{"compound": "Fe2MnAl", "space_group": "I4/mmm, No. 139", "method": "r2SCAN", "saturation magnetisation μ_0M_s [T]": 0.00, "unsigned degree of spin polarisation at EF [%]": 0.00, "expt.": "Fe2MnAl (Fm-3m): saturation moment per atom 0.3425 μB (2 K, spontaneous magnetization)"}